Simulation summary

## orthorhombic AlGa3PAs3 (space group Pmm2, no. 25)
PBEsol results
calculated energy gap: 0.95 eV

## orthorhombic AgRb3F4 (space group Immm, no. 71)
PBEsol results
ε(0): 7.5

## tetragonal Al2PtMo5 (space group P-4m2, no. 115)
EAM (force field) results
remark: without LO-TO splitting
highest-frequency Γ mode without LO–TO splitting: 320 cm⁻¹

## BaMg2Cu (space group R3m)
PBEsol results
remark: without LO-TO splitting
highest-frequency Γ mode without LO–TO splitting: 270 cm⁻¹

## Heusler Ru2MnSb
HISS results
DOS within ~0.2 eV of E_F: 0.258 states/eV per atom
spin polarization near the Fermi level: 47.70 %
highest spin magnetic moment among all atomic sites: 4.271 Bohr magnetons
experimental value: ordered moment 4.4 μB (for Mn, neutron diffraction)

## rhombohedral ordered MgS0.5Se0.5 (space group R-3m, no. 166), +0.5% biaxial strain in the (0001) plane
optB88-vdW results
cell volume per atom: 19.7 Å³/atom

## orthorhombic ZnPd2CaSr (space group Imm2, no. 44)
PBEsol results
remark: without LO-TO splitting
highest-frequency Γ mode without LO–TO splitting: 201 cm⁻¹

## orthorhombic Al3InP3Sb (space group Pmm2, no. 25)
PBEsol results
cell volume per atom: 23.6 Å³/atom